Formula & Space group & System & Method & Remark & Result & measured \\
\hline
CoPt$_{2}$Ni$_{2}$Si$_{4}$ & P3m1 & - & RPBE & - & volume 15 Å³/atom & - \\
CaCoV$_{2}$O$_{7}$ & P2$_{1}$ & - & PBE+U & - & largest spin moment on one atom 2.910 μB & - \\
ZnBiS & Pnma & - & LDA & - & energy of formation -0.3 eV/atom & - \\
CoNiSi$_{4}$ & I4$_{1}$/amd & - & MACE-MPA-0 (machine-learned potential) & - & energy of formation -0.4 eV/atom & - \\
In4As3P & P-43m & - & GFN1-xTB (tight binding) & - & shear modulus (Hill average) 14.99 GPa; Young's modulus (Hill average) 41.30 GPa; elastic constant C11 70.21 GPa; elastic constant C12 49.53 GPa; elastic constant C44 19.22 GPa; Poisson's ratio (Hill average) 0.378 & - \\
PtCuAl$_{4}$ & P4/mmm & - & PET-MAD-S 1.6 (machine-learned potential) & without LO-TO splitting & top optical phonon 376 cm-1 & - \\
Co4HfZrSi4 & C2/m & +1.5% uniaxial strain along [001] & PBE & - & density of states within about 0.2 eV of the Fermi level 0.557 states/eV per atom; energy relative to the unstrained cell 2.261 meV/atom; uniaxial stress, positive in tension 3.489 GPa & - \\
ZrTiS2Se2 & P3m1 & -3% biaxial strain in the (0001) plane & PBE+D3(BJ)-ATM & - & volume 20 Å³/atom & - \\
Cs3MgNi2F9 & P63/mmc & - & r²SCAN & - & net moment 0.3 μB/atom & - \\
TaReS$_{4}$ & P$\bar{6}$m2 & - & rev-vdW-DF2 & - & volume 18 Å³/atom & - \\
YGaAl$_{2}$N$_{4}$ & C2/m & uniaxial strain ε = +0.5% along [100] & PET-MAD-S 1.6 (machine-learned potential) & - & energy relative to the unstrained cell 0.316 meV/atom; uniaxial stress, positive in tension 2.000 GPa & - \\
ordered Ga$_{0.5}$Sc$_{0.5}$N & P4/mmm & - & PET-MAD-S 1.6 (machine-learned potential) & without LO-TO splitting & top optical phonon 575 cm-1 & - \\
ordered MgSn$_{0.5}$Si$_{0.5}$N$_{2}$ & I$\bar{4}$2m & - & PBEsol & - & volume 12 Å³/atom & - \\
TaNi$_{2}$ & I4/mmm & +0.75% isotropic strain within the (100) plane & PBE & - & lowest optical phonon at the zone centre (negative if imaginary) 167.2 cm⁻¹ & - \\
InAl2Sb3 & I-4m2 & - & SevenNet-l3i5 (machine-learned potential) & - & lowest optical phonon at the zone centre (negative if imaginary) 42.73 cm⁻¹ & - \\
MgS & F-43m & +1.5% uniaxial strain along [111], other dimensions held & SevenNet-0+D3(BJ) (machine-learned potential) & without LO-TO splitting & top optical phonon 304 cm-1 & unstrained MgS (Fm-3m): highest zone-centre phonon 240 cm⁻¹ (infrared spectroscopy) \\
Ba$_{2}$OS & R$\bar{3}$m & +2% isotropic strain within the (0001) plane & PET-OMat-S (machine-learned potential) & - & energy relative to the unstrained cell 6.043 meV/atom; mean in-plane stress, positive in tension 1.740 GPa & - \\
Sn3Ge3Si2 & P3m1 & +1% biaxial strain in the (11-20) plane, other dimensions held & GFN1-xTB (tight binding) & - & energy relative to the unstrained cell 2.412 meV/atom; mean in-plane stress, positive in tension 1.427 GPa & - \\
Cs$_{2}$Tl$_{3}$VO$_{4}$ & Ibam & - & r²SCAN & - & largest spin moment on one atom 0.000 μB & - \\
CuHgO2 & P3m1 & - & PBEsol & - & density 9.024 g/cm³; mean distance to the nearest neighbour 1.986 Å; lattice constant a 3.241 Å; lattice constant c 5.992 Å; mean distance from the Hg site to its 4 nearest neighbours 2.253 Å & - \\
BiAlO$_{3}$ & R3m & - & r²SCAN & doubtful: the gap is so narrow that the bands may be crossed or inverted & computed band gap 0.1 eV & - \\
quartz (silica) & P3$_{2}$21 & +2.4% isotropic strain within the (0001) plane & PBE & - & static permittivity 5 & unstrained SiO2 (quartz, P3121): static permittivity 4.5 (approximate) \\
Pb2BiTaO6 & P4/mmm & - & PBEsol & - & density 9.959 g/cm³; mean distance to the nearest neighbour 2.220 Å; lattice constant a 4.215 Å; lattice constant c 8.451 Å; mean distance from the Ta site to its 2 nearest neighbours 1.917 Å & - \\
WFeS3Se & P3m1, trigonal & at p = 1 GPa & rev-vdW-DF2 & - & change in volume -2.023 % & - \\
MgCdCu2O4 & Pm & - & PET-OMat-S (machine-learned potential) & - & shear modulus (Hill average) 21.28 GPa; Young's modulus (Hill average) 59.71 GPa & - \\
BiSb (bismuth antimonide) & P6$_{3}$mc & - & PBE+D4 & doubtful & density of states within about 0.2 eV of the Fermi level 0.293 states/eV per atom & - \\
Ag3Zn & Pm-3m & - & PET-OMAD-S (machine-learned potential) & - & bulk modulus 111 GPa & - \\
wurtzite aluminum nitride & - & uniaxial strain ε = +2% along [11$\bar{2}$0] & PBEsol & - & volume 11 Å³/atom & unstrained AlN (P63mc): volume 10.43 Å³/atom (diffraction) \\
NaI & Fm-3m & - & LDA & - & volume 31 Å³/atom & volume 33.90 Å³/atom (diffraction) \\
ordered InP$_{0.5}$As$_{0.5}$ & P3m1 & ordered, space group P3m1, 25% unlike pairs & WC & - & computed band gap 0.0 eV & - \\
ZnIn$_{2}$P$_{2}$Br$_{2}$ & R3m & - & rev-vdW-DF2 & - & computed band gap 0.0 eV & - \\
TaPtTe$_{4}$ & C2/m & pressure: 4 GPa & PBE+D3(BJ) & - & lattice constant a 13.52 Å; lattice constant b 3.736 Å; lattice constant c 6.890 Å; density 10.06 g/cm³; mean distance to the nearest neighbour 2.714 Å; mean distance from the Te site to its 3 nearest neighbours 2.727 Å & - \\